DFT results

Q: What does r2SCAN+rVV10 give for ordered InSb0.25P0.75 in P-43m?
A: The lattice thermal conductivity along the most conductive direction at 300 K (BTE, r2SCAN) is 18.62 W/m-K.

Task: estimate the DFT-r2SCAN result for SnZnSbP in I2_12_12_1.
Answer: heat of formation -0.1 eV per atom

Task: estimate the r2SCAN+rVV10 result for Bi2ZnZr6 in P-62m.
Answer: heat of formation -0.4 eV per atom

Q: What does DFT-r2SCAN give for a CrV2Ti(114) slab in Immm?
A: The electron work function is 4.0 eV.

Task: estimate the DFT-HSE06 result for Ca3WO6 in P21/c.
Answer: V/N 13 Å3/atom
When it is measured, the volume is 12.91 Å³/atom (diffraction).

Q: What does Meep, on r2SCAN with the gap of HSE06 give for Ru2MgO6 in P4_2/mnm?
A: The wire-grid polarisation extinction ratio for 248 nm light is 14.5 dB and the pass-axis transmittance of the wire grid at 248 nm is 43 %.

Q: What does r2SCANh give for ordered Mg0.25Cd0.75Te in Amm2?
A: The V/N is 35 Å3/atom.

Task: estimate the r2SCAN, with a whole hole result for (NO2)PtF6 in Cmmm.
Answer: σ_abs at the first N K-edge XAS peak (FCH) 7.486 Mb

Q: What does DFT-PBEsol give for Ta3ZrN4 in Pm-3m (wavelength: 633, thickness: 10)?
A: The mean absorption cross section per unit volume of a small sphere in water at wavelengths from 400 to 700 nm is 15.6 μm² per μm³, the mean absorption cross section per unit volume of a small sphere in water at wavelengths from 700 to 1350 nm is 0.53 μm² per μm³ and the average interband ε2 from 800 to 2500 nm is 14.1.

Q: What does DFT-r2SCAN give for La3SbN2 in P2_1/m?
A: The heat of formation is -1.5 eV per atom.

Task: estimate the DFT-r2SCAN result for ordered Mg0.5Cd0.5SnP2 in I-4.
Answer: bulk modulus B 64 GPa

Q: What does r2SCAN's bands fitted to HSE06's (with spin-orbit coupling) give for Sn3Rh2S3 in R-3?
A: The HSE06 band gap of the underlying bands, including spin–orbit coupling is 1.01 eV.

Task: estimate the DFT-HSE06 result for Rb2NaTmCl6 in Fm-3m (remark: 4f levels left out).
Answer: calculated VBM–CBM gap 6.6 eV

Q: What does Boltzmann equation in r2SCAN+rVV10, with Sb's mass set to 74.9 give for ordered InSb0.25As0.75 in P-43m (temperature: 300, mass of: Sb, mass: 74.9) (remark: without scattering by electrons)?
A: The Tr(κph)/3 at T = 300 K from the phonon Boltzmann equation at the r2SCAN level, with one atomic species assigned a different mass is 17.38 W/m-K, the lattice thermal conductivity along the most conductive direction at 300 K (BTE, r2SCAN, atomic mass of one element changed) is 17.38 W/m-K, the minimum over directions of the lattice thermal conductivity κl at 300 K from r2SCAN Boltzmann transport with mass substitution on one element is 17.38 W/m-K, the ratio of κph along the most conductive direction to that along the least conductive at 300 K with one element assigned a different mass (Boltzmann transport, r²SCAN meta-GGA) is 1.00, the direction-averaged κL at 300 K without isotope scattering (r2SCAN phonon BTE, modified atomic mass for one element) is 17.42 W/m-K and the r2SCAN phonon thermal conductivity in the a direction at 300 K from Boltzmann transport theory with one element's mass artificially altered is 17.38 W/m-K.

Q: What does G₀W₀@r2SCAN (with r2SCAN's spin-orbit coupling added) give for ordered GeSe0.75S0.25 in Pmn2_1?
A: The calculated smallest direct gap from G0W0 with spin-orbit coupling is 1.11 eV and the calculated energy difference between the lowest direct and fundamental quasiparticle gaps (G₀W₀ including spin–orbit coupling) is 0.02 eV.

Q: What does DFT-HSE06 give for GaP3O9 in Cc?
A: The calculated Eg^dir is 7.30 eV and the calculated Eg (with SOC) is 7.26 eV.

Task: estimate the r2SCAN+rVV10 result for AlReGe in I4mm.
Answer: lattice thermal conductivity along the most conductive direction at 300 K (BTE, r2SCAN) 23.03 W/m-K

Q: What does r2SCAN+rVV10 give for CaRbAs in P6_3/mmc?
A: The calculated VBM–CBM gap is 1.1 eV.

Q: What does full matrix elements in PBEsol, on HSE06's bands give for defect chalcopyrite CdAl2Te4 in I-4?
A: The μe from full e–ph matrix elements is 440 cm2/V·s.

Task: estimate the Boltzmann equation in PET-MAD, on a structure that the potential relaxed and DFT didn't result for LiMgF3 in R-3 (temperature: 300).
Answer: relative weight of the Wigner coherence term in κ_lat at 300 K (BTE with an ML interatomic potential) 12.86 %, 4ph share of the total scattering rate of heat-carrying phonons at 300 K (phonon BTE with an ML potential) 12.3 %, phonon mean free path at 50% cumulative lattice thermal conductivity at 300 K (BTE, machine-learning potential) 9.5 nm, κL along a at 300 K (MLIP, BTE) 6.07 W/m-K, bb component of the lattice thermal conductivity tensor at 300 K (BTE with MLIP force constants) 6.07 W/m-K and phonon thermal conductivity along the c axis at 300 K from the BTE with an ML potential 4.27 W/m-K

Task: estimate the DFT-r2SCAN result for a Sn7Ti3O20(010) slab in Cmmm.
Answer: E_surf 1.0 J m-2

Q: What does DFT-r2SCAN give for the (101) surface of NaHgIn in Pnma?
A: The electron work function is 3.2 eV.

Task: estimate the DFT-HSE06 result for manganese thiogallate in I-4.
Answer: phonon MFP at 50% of cumulative κL at 300 K from the HSE06 Boltzmann transport equation 128.6 nm and 4ph share of the total scattering rate of heat-carrying phonons at 300 K (HSE06 phonon BTE) 10.1 %

Q: What does spin-polarised G₀W₀@r2SCAN give for VTaO4 in I4_1md (start: r²SCAN)?
A: The energy of the lowest unoccupied d state above the CBM (G0W0 from r2SCAN) is 0.00 eV.